Calculated properties

Compound  Space group  System  Method  Result  measured
Mg4Ag3Au  Im-3m  -  r2SCAN  unit cell dimension a 6.582 Å  -
Ga₂AlP₃  I4̄m2  Mg atom occupying a Ga lattice site, 25% Mg doping  PBEsol  unit cell dimension a 3.857 Å; lattice parameter c 16.81 Å; ⟨d_NN⟩ (dopant site, 4-fold coordination) 2.495 Å; relative change in volume per atom 3.061 %  -
WMoO6  P4mm  Nb substituting for Mo, 1 in 4  PBE  unit cell dimension a 5.344 Å; lattice parameter c 4.102 Å; ⟨d_NN⟩ (dopant site, 5-fold coordination) 1.938 Å; relative change in volume per atom 1.029 %  -
Si₂CGe  R3m  -  PBE  unit cell dimension a 3.556 Å; lattice parameter c 17.74 Å  -
InGaAlAs₃  P3m1  Sn atom occupying an In lattice site, 1 out of 4  PBEsol  unit cell dimension a 4.132 Å; lattice parameter c 10.11 Å; ⟨d_NN⟩ (dopant site, 4-fold coordination) 2.625 Å; relative change in volume per atom 1.206 %  -
pyrite-type PtSb₂  Pa3̄  In atom occupying a Sb lattice site, 1 out of 16  PBE  unit cell dimension a 6.555 Å; ⟨d_NN⟩ (dopant site, 4-fold coordination) 2.788 Å; relative change in volume per atom 0.368 %  -
MnS  R-3m  -  PBEsol  unit cell dimension a 3.572 Å; lattice parameter c 8.645 Å  -
NdRh₂Si₂  I4/mmm  -  PBEsol  unit cell dimension a 4.058 Å; lattice parameter c 10.09 Å; crystal density 8.123 g/cm³; mean NN distance 2.539 Å; shortest nearest-neighbor distance 2.391 Å  a = 4.059 Å (powder diffraction)
rutile TiO₂  -  Ta atom occupying a Ti lattice site, 6.25% Ta-doped, under -1% (001) epitaxial strain  PBEsol  unit cell dimension a 4.548 Å; lattice parameter c 2.972 Å; ⟨d_NN⟩ (dopant site, 6-fold coordination) 1.969 Å; relative change in volume per atom 0.474 %  -
Ba3Al2Si2  Immm  -  PBEsol  unit cell dimension a 4.269 Å; unit cell dimension b 5.019 Å; lattice parameter c 19.89 Å  a = 4.204, b = 5.081, c = 19.57 Å (diffraction, on the paper's own axes)
Mg3Ti2O7  Cmc21  V substituting for Ti, 12.5% V  r2SCAN  unit cell dimension a 17.67 Å; unit cell dimension b 5.125 Å; lattice parameter c 5.312 Å; ⟨d_NN⟩ (dopant site, 6-fold coordination) 1.939 Å; relative change in volume per atom -0.405 %  -
MgHg₃Zn₂O₆  P3m1  Ga atom occupying a Zn lattice site (site 2 of 2), 1 out of 6  rVV10  unit cell dimension a 3.394 Å; lattice parameter c 18.02 Å; ⟨d_NN⟩ (dopant site, 4-fold coordination) 1.925 Å; relative change in volume per atom -0.104 %  -
rhombohedral Sb₂Te₃  R3̄m  Bi atom occupying a Te lattice site (3-fold site), 1 out of 21  r2SCAN+D3(BJ)  unit cell dimension a 4.278 Å; ⟨d_NN⟩ (dopant site, 3-fold coordination) 3.034 Å; relative change in volume per atom -0.949 %  -
alpha-CdSO₄  -  -  PBE  unit cell dimension a 6.588 Å; unit cell dimension b 4.857 Å; lattice parameter c 4.888 Å; crystal density 4.426 g/cm³; mean NN distance 1.622 Å; mean bond length at the S site for 4-fold coordination 1.494 Å  a = 6.558, b = 4.698, c = 4.719 Å (diffraction, on the paper's own axes), density 4.691 g/cm³ (orthorhombic)
alpha-CsHF2  I4/mcm  -  PBEsol  unit cell dimension a 6.107 Å; lattice parameter c 7.705 Å; crystal density 3.974 g/cm³; mean NN distance 1.627 Å; shortest nearest-neighbor distance 1.148 Å  a = 6.14, c = 7.84 Å (α, 313 K), density 3.86 g/cm³
TaWMoS₆  -  2D sheet  r2SCAN  unit cell dimension a 3.252 Å; unit cell dimension b 16.89 Å; thickness excluding van der Waals radii 3.106 Å  -
LiIn₃  Pm3̄m  Ga atom occupying an In lattice site, 1 out of 24  r2SCAN  unit cell dimension a 4.494 Å; ⟨d_NN⟩ (dopant site, 12-fold coordination) 3.125 Å; relative change in volume per atom -1.173 %  -
wurtzite GaN  P63mc  As substituting for N, 1 in 18  PBEsol  unit cell dimension a 3.224 Å; lattice parameter c 5.263 Å; ⟨d_NN⟩ (dopant site, 4-fold coordination) 2.264 Å; relative change in volume per atom 4.259 %  -
Mg₄SSe₃  R3m  -  LDA  unit cell dimension a 4.106 Å; lattice parameter c 40.29 Å; crystal density 3.102 g/cm³; mean NN distance 2.497 Å; shortest nearest-neighbor distance 2.425 Å  -
In₂B  Pnnm  -  PBE  unit cell dimension a 5.289 Å; unit cell dimension b 5.874 Å; lattice parameter c 3.794 Å; crystal density 6.775 g/cm³; mean NN distance 2.440 Å; shortest nearest-neighbor distance 2.440 Å  -
NaAlSTe  Pmm2  Bi atom occupying a Te lattice site, 1 out of 8  r2SCAN  unit cell dimension a 3.830 Å; unit cell dimension b 4.222 Å; lattice parameter c 6.979 Å; ⟨d_NN⟩ (dopant site, 2-fold coordination) 2.690 Å; relative change in volume per atom 0.438 %  -
Pt3NiSiGe3  Pm  Pd substituting for Pt (next to 4 Ge, 4 Pt and 2 Si), 8.33% Pd  PBEsol  unit cell dimension a 5.562 Å; unit cell dimension b 3.602 Å; lattice parameter c 6.040 Å; ⟨d_NN⟩ (dopant site, 10-fold coordination) 2.703 Å; relative change in volume per atom -0.051 %  -
YSc3AlN5  R3m  -  PBE  unit cell dimension a 3.199 Å; lattice parameter c 39.00 Å  -
In₂GaAl₃N₆  P3m1  -  r2SCAN  unit cell dimension a 3.252 Å; lattice parameter c 16.02 Å  -